Calculations on Pd<sub>4</sub>Si in Cmmm, No. 65 with DFT-PBEsol (remark: without LO-TO splitting) yield a highest-frequency Γ mode without LO–TO splitting of 366 cm⁻¹.

With PET-OMAD-S (machine-learned potential), we obtain for ordered Pt<sub>5</sub>Si<sub>0.5</sub>Ge<sub>0.5</sub> in P-1, No. 2 (remark: doubtful: it relaxed to a cell whose proportions differ from the given one's by over 8%) an atomic volume of 14.9 Å^3/atom.

With PBEsol+SOC, we obtain for SrCo<sub>2</sub>As<sub>2</sub> in I4/mmm, No. 139 a net magnetization of 0.22 μB/atom.

With DFT-HSE06, we obtain for chromium(II) sulfide in P6<sub>3</sub>/mmc, No. 194 (remark: not the ground state) an atomic volume of 16.7 Å^3/atom. When it is measured, the volume is 14.81 Å³/atom (diffraction).

With DFT-PBEsol, we obtain for Bi2Te2O7 in C2/m (+1% uniaxial strain along [100]) a calculated VBM–CBM gap of 2.51 eV.

Calculations on TiNi<sub>4</sub>Au in F-43m, No. 216 with DFT (LDA) yield an atomic volume of 11.7 Å^3/atom.

With DFT (LDA), we obtain for barium carbonate in Ama2, No. 40 an atomic volume of 14.6 Å^3/atom. Measurements on BaCO3 (Pnma) find a volume of 15.23 Å³/atom (298 K, diffraction).

Calculations on AlBNP in Pmc2<sub>1</sub>, No. 26 with DFT-PBEsol yield an atomic volume of 11.5 Å^3/atom.

With DFT-r2SCAN, we obtain for In<sub>3</sub>BiO<sub>7</sub> in Cmcm, No. 63 a max. Γ phonon freq. (computed cell) of 756.6 cm⁻¹.

Calculations on Ca<sub>2</sub>AgAuCu<sub>2</sub>Si<sub>4</sub> in C222, No. 21 with mBEEF yield a density of states within about 0.4 eV of the Fermi energy of 0.302 states/eV per atom and an E<sub>mix</sub> (ref. CaAgCuSi<sub>2</sub> and CaAuCuSi<sub>2</sub>, both I-4m2) of -0.937 meV atom⁻¹.

Calculations on Li<sub>3</sub>NbS<sub>3</sub>Te in R3m, No. 160 with DFT (LDA) yield an orientationally averaged electronic relative permittivity ε<sub>r</sub>,∞ of 3.579, a n<sub>avg</sub> (long-wavelength limit, mean over directions) of 1.892 and a n<sub>e</sub> − n<sub>o</sub> of 0.101.

Calculations on Na<sub>2</sub>SiSeO<sub>6</sub> in R3, No. 146 ((11-20) in-plane biaxial strain of +2.25%, no out-of-plane cell relaxation) with DFT-r2SCAN yield a calculated VBM–CBM gap of 3.35 eV.

With DFT-HSE06, we obtain for BaLuO6Br in P312 a calculated VBM–CBM gap of 2.94 eV.

With MACE-MPA-0 (machine-learned potential), we obtain for Cd<sub>3</sub>Zn<sub>3</sub>S<sub>4</sub>Se<sub>2</sub> in P3m1, No. 156 a G<sub>H</sub> of 20.00 GPa, a polycrystalline Young's modulus (Hill) of 53.45 GPa, a C11 of 81.19 GPa, a C12 of 43.50 GPa, a C13 of 34.15 GPa and a C33 of 104.4 GPa.

Calculations on TiTaCd<sub>2</sub> in P4/mmm, No. 123 with MACE-MPA-0 (machine-learned potential) (remark: without LO-TO splitting) yield a highest-frequency Γ mode without LO–TO splitting of 197 cm⁻¹.

With DFT-r2SCAN, we obtain for Zr2ScFe3Pt6 in C2/m a heat of formation of -0.81 eV/atom.

Calculations on SnVS<sub>3</sub>Se in P3m1, No. 156 with SCAN+rVV10 yield a net magnetization of 0.19 μB/atom.

With DFT-r2SCAN, we obtain for BaSrLa2Au8 in Immm (remark: without LO-TO splitting) a highest-frequency Γ mode without LO–TO splitting of 129 cm⁻¹.

Calculations on Li<sub>3</sub>MoO<sub>3</sub>F<sub>3</sub> in R3, No. 146 with DFT (LDA) (remark: doubtful: it includes the strain energy of another functional's geometry) yield a heat of formation of -2.79 eV/atom.

With DFT-PBEsol, we obtain for In<sub>6</sub>GaAlP<sub>8</sub> in R3m, No. 160 a heat of formation of -0.26 eV/atom.

With SOGGA, we obtain for BaPtAl<sub>6</sub> in P4/mmm, No. 123 a heat of formation of -0.44 eV/atom.

Calculations on ZrRhAs in F-43m with DFT-PBEsol yield a reciprocal of the direction-averaged inverse hole effective mass of 0.367 mₑ, a G<sub>H</sub> of 63.40 GPa, a polycrystalline Young's modulus (Hill) of 168.4 GPa, a C11 of 230.3 GPa and a C12 of 130.1 GPa.

Calculations on Ba<sub>2</sub>AuO<sub>2</sub>Cl in R-3m, No. 166 with DSH+SOC yield a calculated minimum direct band gap of 4.999 eV.

With PET-MAD-S 1.6 (machine-learned potential), we obtain for MgAgZn<sub>2</sub> in I4/mmm, No. 139 a bulk modulus K of 74 GPa.